Calculated properties

| Compound | Symmetry | System | Functional | Remark | Theoretical minimum direct energy gap [eV] | observed |
|---|---|---|---|---|---|---|
| SiGe | I-4m2 | (100)-oriented surface, 7.9-Å-thick slab passivated with hydrogen | HSE06 | - | 1.840 | - |
| LaAgO<sub>2</sub> | R-3m | (11-20)-oriented surface, thickness t = 7.7 Å | HSE06@PBE | - | 4.004 | - |
| Sr<sub>2</sub>HfO<sub>4</sub> | Pbam | (010)-oriented surface, thickness t = 15.5 Å | PBE0@PBE | - | 5.017 | - |
| BiAsSeTe<sub>2</sub> | R3m | 2D slab, number of layers: 2 | HSE06@PBE | - | 0.779 | - |
| Ga5P2As3 | Imm2 | (100) surface, 7.9 Å film | r2SCAN | - | 1.387 | bulk GaAs0.6P0.4 (alloy, F-43m): band gap = 1.91 eV (300 K) |
| KMgBi | P4/nmm | - | GLLB-SC | - | 1.678 | band gap = 0.02 eV (single crystal, 5.2 K, scanning tunnelling spectroscopy) |
| rutile GeO<sub>2</sub> | - | (101)-oriented surface, thickness t = 7.3 Å | LDA | - | 1.795 | bulk GeO2 (rutile, P42/mnm): band gap = 4.68 eV |
| Be<sub>2</sub>BiI | P3m1 | (11-20)-oriented surface, thickness t = 8.2 Å | HSE06+D3(BJ) | doubtful: the cells may differ in a second way, such as a distortion that only some of them made, so their differences needn't come from the stated change | 1.001 | - |
| HgTe | F-43m | (110)-oriented surface, thickness t = 6.9 Å | r2SCAN | - | 0.994 | bulk HgTe (F-43m): band gap = 0 eV (a semimetal, at an unstated temperature) |
| tetragonal AgGaS<sub>2</sub> | - | (110)-oriented surface, thickness t = 6.1 Å | HSE06@PBE | - | 3.038 | bulk AgGaS2 (chalcopyrite, I-42d): band gap = 2.63 eV (direct) |
| AgLiS | Cmcm | (100)-oriented surface, thickness t = 4.5 Å | PBE0@PBE | - | 4.270 | - |
| SnGeSi4 | Imm2 | (100) surface, 8.1 Å film, hydrogen-capped | MS2 | - | 1.325 | - |
| rhombohedral Sb<sub>2</sub>Se<sub>3</sub> | - | 2D slab, number of layers: 3 | PBE+D3(BJ) | - | 0.189 | bulk Sb2Se3 (phase not stated): smallest direct gap = 1.17 eV (polycrystal, stoichiometric) |
| ScZnAlO<sub>4</sub> | R3m | (11-20)-oriented surface, thickness t = 6.5 Å | HSEsol | - | 4.183 | - |
| As<sub>2</sub>Te<sub>3</sub> | C2/m | - | HSE06 | - | 0.788 | band gap = 1.0 eV (monoclinic, 0 K) |
| SnO<sub>2</sub> | I-42d | (110)-oriented surface, thickness t = 8.3 Å | HSE06@PBE | - | 3.122 | bulk SnO2 (P42/mnm): band gap = 3.6 eV (bulk) |
| HgZnSSe | P3m1 | (11-20)-oriented surface, thickness t = 6.0 Å | HSEsol | - | 2.467 | - |
| Ga4AlP5 | R3m | - | HSE06 | - | 2.714 | - |
| BaSrZn<sub>2</sub>O<sub>2</sub>S<sub>2</sub> | Amm2 | (010)-oriented surface, thickness t = 5.8 Å | PBE | - | 2.287 | - |
| SnGeSb<sub>2</sub>Te<sub>5</sub> | Cm | (010)-oriented surface, thickness t = 12.4 Å | PBEsol | - | 0.580 | - |
| HfSiO<sub>4</sub> | Pmn2<sub>1</sub> | (100)-oriented surface, thickness t = 6.0 Å | r2SCAN | - | 4.580 | - |
| In<sub>3</sub>AlGa<sub>2</sub>P<sub>3</sub>As<sub>3</sub> | P31m | (10-10)-oriented surface, thickness t = 18.5 Å | PBEsol | - | 0.643 | - |
| RbSrCO3F | P-6m2 | (11-20) surface, 5.3 Å film | HSE06 | - | 4.961 | - |
| AlGaN<sub>2</sub> | Pca2<sub>1</sub> | (100)-oriented surface, thickness t = 11.0 Å | PBE | - | 2.149 | - |
| Zr<sub>2</sub>O<sub>2</sub>STe | P2<sub>1</sub> | - | HSE06@PBE | - | 3.101 | - |
| 2H-WS<sub>2</sub> | - | 2D slab, 1-layer slab | r²SCAN+rVV10 | - | 1.988 | bulk WS2 (P63/mmc): smallest direct gap = 1.98 eV (300 K, A exciton transition energy, exciton binding not added) |
| Pb3S2Se | I4/mmm | - | r2SCAN | - | 0.496 | - |
| Na<sub>3</sub>LiAgCl<sub>3</sub>Br<sub>2</sub> | Imm2 | (100)-oriented surface, thickness t = 4.0 Å | HSE06 | - | 5.126 | - |
| GeSiO<sub>4</sub> | P2<sub>1</sub> | (001)-oriented surface, thickness t = 21.1 Å | PBE+D3 | - | 2.936 | - |
| cubic ZrOS | - | - | HSE06@PBE | - | 4.478 | - |
| Bi2Te3 | R-3m | sheet, 2 layers | PBE | - | 0.600 | bulk Bi2Te3 (R-3m): smallest direct gap = 0.18 eV |
| PbCdTe<sub>2</sub> | R3m | 2D slab, number of layers: 2 | vdW-DF-cx | - | 1.002 | - |